{"compound": "MgZn2Te3", "space_group": "Cc", "method": "r2SCAN", "clamped-ion permittivity ε∞ computed with the r2SCAN functional": 6.72}
{"compound": "Sm2Ti2O7", "space_group": "Fd-3m", "method": "PBEsol", "shear modulus [GPa]": 104, "E [GPa]": 265}
{"compound": "Mo9NiSi6", "space_group": "I-42m", "method": "r2SCAN", "shear modulus [GPa]": 116, "E [GPa]": 301}
{"compound": "Ba2Ge3", "space_group": "Cmcm", "method": "G0W0@r²SCAN", "hot-electron lifetime at 2 eV (G0W0) [fs]": 4.5, "G0W0 electron inelastic mean free path at 2 eV [nm]": 2.5, "G0W0 electron inelastic mean free path at 5 eV [nm]": 0.8, "hot-hole lifetime at 2 eV (G0W0) [fs]": 4.5, "G0W0 hole inelastic mean free path at 2 eV [nm]": 0.9}
{"compound": "Bi3S6Sc", "space_group": "P2_1/m", "system": "temperature: 600, bands: hse06, carriers: holes, doping: 19", "method": "AMSET without the carriers' screening of phonons (r²SCAN's bands fitted to HSE06's, with spin-orbit coupling)", "POP share of the total hole scattering rate at 600 K (pure crystal) [%]": 97, "1/τ_POP (holes, pure crystal, 600 K) [per ps]": 400.5, "p-type conductivity at p = 10¹⁹ cm⁻³ and 600 K (AMSET) [S/cm]": 4, "thermoelectric power from AMSET for 10¹⁹ holes/cm³ at 600 K [μV K⁻¹]": 409, "ratio of the maximum p-type power factor along the best axis to the worst-axis power factor at the same carrier concentration (AMSET, 600 K)": 22.4}
{"compound": "Ir2NiSr2", "space_group": "Immm", "method": "r²SCAN, with independent particles", "k_film(193 nm)": 1.58, "n (film, λ = 193 nm)": 1.18, "absorber thickness for OD = 3 at λ = 193 nm [nm]": 71}
{"compound": "Cd2SnGeP4", "space_group": "I-4", "method": "full matrix elements in PBEsol, on HSE06's bands", "μe from full e–ph matrix elements [cm²/(V s)]": 4000}
{"compound": "Ti4GaC2", "space_group": "P63/mmc", "method": "r²SCAN+rVV10", "D_calc [g cm⁻³]": 5.08, "energy relative to competing phases [meV per atom]": 46, "E_coh per atom [eV per atom]": 6.26, "DOS at EF [per eV per atom]": 0.36}
{"compound": "Heusler Co2HfSn", "space_group": "Fm-3m", "method": "r²SCAN, with independent particles", "k_film(365 nm)": 2.81, "n (film, λ = 365 nm)": 3.97}
{"compound": "Ga2C4As2N2H16Se7", "space_group": "C2/c", "method": "HSE06", "calculated electronic band gap [eV]": 3.01}
{"compound": "BaO6Sb3", "space_group": "R-3", "method": "r2SCAN", "remark": "only rough, in a semimetal", "ratio of the second-largest to the largest principal plasma energy": 0.55}
{"compound": "Ba2O8Sn3", "space_group": "P2_1/m", "method": "r²SCAN0", "volume [Å³ per atom]": 17.9}
{"compound": "BBaCuGdO5", "space_group": "P4bm", "method": "r²SCAN with the gap of HSE06, with independent particles", "k_film(193 nm)": 0.06, "n (film, λ = 193 nm)": 1.97}
{"compound": "AlBaNdO4", "space_group": "I4mm", "method": "r2SCAN", "volume [Å³ per atom]": 13.3}
{"compound": "L12 Fe3Pt", "method": "r2SCAN", "volume [Å³ per atom]": 13.1, "observed": "volume 14.49 Å³/atom (diffraction)"}
{"compound": "ZrMoN2", "space_group": "Pnma", "method": "Boltzmann equation in the hybrid HSE06", "remark": "without scattering by electrons; metallic, and in good metals electrons carry most of the heat; the lattice part leaves out scattering by electrons, so may be too high", "highest-to-lowest directional ratio of lattice thermal conductivity κl at 300 K obtained by solving the BTE with HSE06": 1.93, "κL along the lowest-κL direction (HSE06, 300 K) [W/m-K]": 6.06, "average lattice thermal conductivity at 300 K from the Boltzmann transport equation (HSE06) [W/m-K]": 7.98}
{"compound": "Na7Cd5", "space_group": "C2/m", "system": "(111) surface", "method": "r²SCAN+rVV10", "work function Φ [eV]": 2.61}
{"compound": "As2CaO6", "space_group": "P-31m", "method": "an optimally tuned hybrid (PBE-based, with a spin-orbit correction)", "offset of the lowest direct gap above the band gap, calculated with the optimally tuned hybrid [eV]": 0.30}
{"compound": "Ni6TiW", "space_group": "Pmm2", "method": "r2SCAN", "formation energy [eV per atom]": -0.25}
{"compound": "O6SnTi2", "space_group": "P-31m", "method": "B3LYP", "high-frequency relative permittivity": 5.25, "lowest zone-center optical phonon frequency [cm-1]": -74, "highest Γ-point phonon frequency including LO–TO splitting [cm-1]": 766}
{"compound": "HfO6PrSb", "space_group": "P312", "method": "r2SCAN", "phonon thermal conductivity κph in the direction where it is highest, from the Boltzmann equation with r2SCAN at 300 K [W/m-K]": 6.93}
{"compound": "MnInAlS4", "space_group": "R3m", "method": "r²SCAN+rVV10", "shear modulus [GPa]": 19, "E [GPa]": 49}
{"compound": "A15 GeV3", "space_group": "Pm-3n", "system": "(100)-oriented surface", "method": "r2SCAN", "surface energy per unit area [J/m^2]": 2.28}
{"compound": "usovite-type Ba2CaCuF14V2", "method": "r²SCAN+U", "volume [Å³ per atom]": 13.7}
{"compound": "orthorhombic dicalcium silicide", "space_group": "Pnma", "method": "HSE06", "calculated electronic band gap [eV]": 0.55, "observed": "band gap 0.9 eV (298 K, from conductivity slope or optical absorption edge, not stated which)"}
{"compound": "Mg3Pt12Sb", "space_group": "P4/mmm", "method": "r2SCAN", "electron-phonon resistivity at 300 K [μΩ·cm]": 33.1}
{"compound": "Cd2Sn3O8", "space_group": "P4332", "method": "HSE06", "calculated electronic band gap [eV]": 3.09}
{"compound": "LaPdSn", "space_group": "Pnma", "system": "(210)-oriented surface", "method": "r2SCAN", "work function Φ [eV]": 3.25}
{"compound": "Ca4MnO5", "space_group": "C2/m", "method": "r2SCAN", "formation energy [eV per atom]": -2.93}
{"compound": "O5Ti4", "space_group": "I4/m", "method": "r²SCAN+rVV10", "volume [Å³ per atom]": 9.9}
{"compound": "Ge2In2Mg", "space_group": "P4/mbm", "system": "(201)-oriented surface", "method": "r²SCAN+rVV10", "work function Φ [eV]": 4.03}
{"compound": "D019 GaMn3", "method": "r2SCAN", "total magnetic moment per atom [Bohr magnetons per atom]": 0.96, "observed": "saturation moment per atom 0.015 μB (Ni3Sn type (D0_19), 0 K, from saturation magnetization)"}